crystal; space group; theory; result; expt.
ordered RuSb1.5As0.5; No. 6; DFT (r2SCAN); "As-site Vzz -16.3 ×10²¹ V/m²; quadrupole asymmetry parameter for arsenic 0.30; magnitude of the As quadrupole coupling constant 122 MHz; As NQR frequency ν_NQR (highest line) 62.0 MHz"; -
CsNiCl3; P63/mmc; r2SCAN+U+rVV10; "Pugh ratio (K/G) 1.83; longitudinal sound velocity 3.20 km/s; transverse wave speed cT 1.80 km/s; average sound velocity 2.00 km/s; θ_Debye 201 K; κ_min 0.43 W m⁻¹ K⁻¹"; -
RbLiO; Pnma; DFT (r2SCAN); "Rb-site Vzz 3.88 ×10²¹ V/m²; quadrupole asymmetry parameter for rubidium 0.92; magnitude of the Rb quadrupole coupling constant 12.5 MHz; Rb NQR frequency ν_NQR (highest line) 7.10 MHz; Li-site Vzz 0.55 ×10²¹ V/m²; quadrupole asymmetry parameter for lithium 0.51"; -
HfTa2Nb; Immm; DFT (r2SCAN); calculated energy gap including spin-orbit interaction 0.00 eV; -
Y2Au4CdIn; No. 123; DFT (r2SCAN); "Cd-site Vzz -0.13 ×10²¹ V/m²; quadrupole asymmetry parameter for cadmium 0.00; In-site Vzz 0.55 ×10²¹ V/m²; quadrupole asymmetry parameter for indium 0.00; magnitude of the In quadrupole coupling constant 10.3 MHz; In NQR frequency ν_NQR (highest line) 1.71 MHz"; -
Li2CuIBr2; No. 36; r2SCAN+rVV10 shifted to the HSE06 gap; "static refractive index n(0) 1.85; ion-clamped dielectric constant 3.41; index of refraction at 589 nm 1.89; double refraction at long wavelengths 0.037; optical birefringence at 589 nm 0.043; Abbe value 29"; -
BaIrSb; No. 198; r2SCAN+rVV10; "NN Ir–Sb separation 2.54 Å; NN Ba–Ir separation 3.25 Å"; -
Sr2C2I; P-1; r2SCAN+rVV10; "imaginary part of the dielectric constant due to interband transitions at 0.5 eV 14; imaginary part of the dielectric constant due to interband transitions at 0.75 eV 5.0; imaginary part of the dielectric constant due to interband transitions at 1 eV 4.9; imaginary part of the dielectric constant due to interband transitions at 1.25 eV 5.1; imaginary part of the dielectric constant due to interband transitions at 1.5 eV 2.7; imaginary part of the dielectric constant due to interband transitions at 2 eV 3.3"; -
C19H14NP; No. 2; r2SCAN+rVV10; VB1–VB2 splitting 0.02 eV; -
RbCaTiCl6; C2/c; r2SCAN+U+rVV10 shifted to the HSE06 gap; "589 nm refractive index for polarization 24° off the c-axis 1.68; refractive index at 589 nm for light polarized at 24° to a 1.70; n (E ∥ b, λ = 589 nm) 1.71"; -
CeAlCO; No. 166; DFT (r2SCAN); "NN Al–O separation 1.81 Å; NN Al–C separation 2.16 Å; NN Ce–O separation 2.35 Å; NN Ce–C separation 2.67 Å"; -
GdMg2MnH8; P-3m1; DFT (r2SCAN); "conduction-band effective mass parallel to the ab plane 0.49 m₀; c-axis electron effective mass 1.1 m₀"; -
Hf2Pt2InBi; No. 122; DFT (r2SCAN); "Hf-site Vzz -8.52 ×10²¹ V/m²; quadrupole asymmetry parameter for hafnium 0.96; magnitude of the Hf quadrupole coupling constant 694 MHz; Hf NQR frequency ν_NQR (highest line) 134 MHz; In-site Vzz -1.15 ×10²¹ V/m²; quadrupole asymmetry parameter for indium 0.00"; -
TmYO2(CN2); No. 156; DFT (r2SCAN); E_form -2.44 eV per atom; -
Ti5MnCo4; P4/mmm; DFT (r2SCAN); "Ti 3d orbital occupancy per atom 2.9; band center ε_3d − EF of occupied Ti states -2.24 eV; Mn 3d orbital occupancy per atom 6.0; band center ε_3d − EF of occupied Mn states -1.41 eV; Co 3d orbital occupancy per atom 7.8; band center ε_3d − EF of occupied Co states -2.58 eV"; -
Y2Zn3; No. 63; DFT (r2SCAN); "elastic tensor component C11 83.1 GPa; elastic tensor component C12 46.7 GPa; elastic tensor component C13 50.4 GPa; elastic tensor component C22 128 GPa; elastic tensor component C23 48.2 GPa; elastic tensor component C33 131 GPa"; -
RaPr2PdO5; No. 127; DFT (r2SCAN); "NN Pd–O separation 2.01 Å; NN Pr–O separation 2.36 Å; NN Ra–O separation 2.99 Å"; -
SbP2; No. 12; r2SCAN+rVV10; "σ_abs/V for a small spherical nanoparticle in water at λ = 400–700 nm 13 μm²/μm³; σ_abs/V for a small spherical nanoparticle in water at λ = 700–1350 nm 4.1 μm²/μm³"; -
CaZnGe2; No. 11; DFT (r2SCAN); average volume per atom 20.6 Å³/atom; -
C14H12FNO2; No. 7; r2SCAN+rVV10 shifted to the HSE06 gap; "static refractive index n(0) 1.85; ion-clamped dielectric constant 3.44; index of refraction at 589 nm 1.95; double refraction at long wavelengths 0.595; optical birefringence at 589 nm 0.762; E_onset (direct absorption, α = 1/μm) 3.66 eV"; -
LaNi2; C2/m; DFT (r2SCAN); "real part of the dielectric function at 633 nm 1.4; ε″(633 nm) 23"; -
RePO5; No. 15; DFT (r2SCAN); "G-modulus 48.0 GPa; Young modulus 119 GPa; Poisson ratio 0.24; mass density 4.82 g/cm^3; B 65.5 GPa; universal anisotropy index A^U 1.2"; -
KTl2VO4; No. 31; r2SCAN+rVV10; "energy above the hull (EAH) 33 meV per atom; cohesion energy 4.64 eV per atom; mass density 5.77 g/cm^3; spin-orbit-corrected formation energy per atom -1.861 eV per atom"; -
Ca2Ir2Ga3; C2/m; DFT (r2SCAN); "bare intraband plasma frequency ħω_p 3.62 eV; lowest principal unscreened plasma frequency 2.66 eV; energy of the lowest-lying plasmon 14.26 eV; localized surface plasmon resonance quality factor −ε1/ε2 at 633 nm 0.30; absorptance averaged over the solar spectrum in the opaque limit 46 %; daylight transmittance of a 10 nm film 38 %"; -
SrB4O6F2; No. 2; DFT (r2SCAN); "elastic tensor component C44 7.2 GPa; elastic tensor component C55 8.3 GPa; elastic tensor component C66 71.2 GPa; elastic tensor component C14 -9.7 GPa; elastic tensor component C15 4.3 GPa; elastic tensor component C16 -28.3 GPa"; -
BaCa2VF8; No. 10; r2SCAN+U; net magnetization 0.20 T; -
hexagonal perovskite Ba5Ta4O15; -; DFT (r2SCAN); conduction-band effective mass 1.40 m₀; -
CsPO2S; No. 14; DFT (r2SCAN); average volume per atom 24.2 Å³/atom; volume 23.69 Å³/atom (diffraction)
CrFe2Ni9; No. 123; DFT (r2SCAN); "magnetic moment on the chromium atom 2.70 μ_B; magnetic moment on the iron atom 3.19 μ_B"; -
Ta5Ga13; No. 65; DFT (r2SCAN); density of states at the Fermi energy 0.26 per eV per atom; -
Cs2LiFe(CN)6; No. 225; DFT (r2SCAN); "opposite-spin valence band edge below the VBM 0.60 eV; CBM offset between the two spin channels 3.36 eV"; -
CsW2O6; No. 141; r2SCAN+U; calculated E_gap 0.00 eV; -